MACE-MPA-0 (machine-learned potential) gives Al4Ga2AuLa in P4/mmm an E_form of -0.51 eV atom⁻¹.

r2SCAN gives Ga2AuAg7Sb in Cm an E_form of 0.02 eV atom⁻¹.

r2SCAN predicts that B2 TiPd in Pm-3m has a cell length a of 3.157 Å, a mass density of 8.139 g/cm³, an average nearest-neighbor distance of 2.734 Å, a shortest Ti–neighbor distance in the first coordination shell of 2.734 Å and a longest Ti–neighbour distance in the first coordination sphere of 2.734 Å. In the lab, it shows a = 3.18 Å (diffraction).

LDA predicts that C26H10F4S4 in P21/c (remark: doubtful) has a hole effective mass (harmonic mean over directions) of 4.892 m_e.

PBEsol predicts that HfWO4 in P213 has an E_form of -2.19 eV atom⁻¹.

HSE06 predicts that InPt5Ge in P4/mmm has an average volume per atom of 16.3 Å³/atom.

SevenNet-0 (machine-learned potential) gives Pt6Ag3Ni2Co in Pm an average volume per atom of 15.3 Å³/atom.

PBEsol predicts that CuNiRh4 in P3m1 (uniaxial strain ∥ [0001]: -0.8%) has a mean ε_trans of 0.234 %.

r2SCAN+D3(BJ)-ATM predicts that C5H4N2O3S2 in P-1 has an average volume per atom of 10.9 Å³/atom. Experimentally, it has a volume of 11.38 Å³/atom (293 K, diffraction).

PBEsol+DMFT gives CuCo7Ta3W in P3m1 a maximum long-time d-shell magnetic moment in the paramagnetic phase of 0.355 μ_B, a max. d-shell μ_inst of 1.489 μ_B and a quasiparticle mass enhancement of 1.372.

SevenNet-l3i5 (machine-learned potential) gives Mn4WTa5 in P4/mmm (under 12 GPa) an average volume per atom of 14.5 Å³/atom.

LDA gives D03 Fe3Ge a DOS within ~0.2 eV of E_F of 0.943 states/eV per atom, a mean carrier speed at the Fermi energy of 2.159 10⁵ m/s, a spin polarization around the Fermi energy of 3.69 %, a highest spin moment of any atom of 2.420 μ_B, a MAE per atom (> 0 for easy axis) of 0.000 meV atom⁻¹ and an E_MCA/V (easy axis positive) of 0.000 MJ/m³. In experiments on Fe3Ge (Pm-3m), the ordered moment is 2.2 μB (for Fe, magnetization and Mossbauer spectroscopy).

LDA predicts that CdAl2O4 (cadmium aluminum oxide) in R3m has a hole effective mass (harmonic mean over directions) of 4.612 m_e.

rVV10 predicts that C16H22N2O4S in P1 (at 4 GPa) has an average volume per atom of 7.8 Å³/atom. In experiments on C16H22N2O4S (P1) at ambient pressure, the volume is 9.77 Å³/atom (173 K, diffraction).

r2SCAN predicts that Sn4SiGe3 in R3m (-0.75% uniaxial strain along [0001]) has a computed bandgap energy of 0.00 eV.

r2SCAN+D3(BJ) gives C18H12F4 in P-1 (-2% uniaxial strain along [010]) an E_strained − E_unstrained of -0.093 meV atom⁻¹ and a uniaxial stress (tension positive) of -0.021 GPa.